At the r2SCAN meta-GGA level, PbCd3Ti4O12 (R-3) shows a formation energy from the elements of -2.54 eV atom⁻¹.
According to r2SCAN meta-GGA, KCdP (P6_3/mmc) has a formation energy from the elements of -0.48 eV atom⁻¹.
At the r²SCAN+rVV10 level, Na3Fe3Te2O12 (Ia-3d) shows a formation energy from the elements of -1.62 eV atom⁻¹.
In experiments on BaMg(CO3)2 (R-3m), the formation enthalpy is -2351 kJ/mol, or -2.437 eV/atom (powder, 298.15 K, temperature dependence of the solubility product). At the r2SCAN meta-GGA level, BaMg(CO3)2 (R-3m) shows a formation energy from the elements of -2.33 eV atom⁻¹.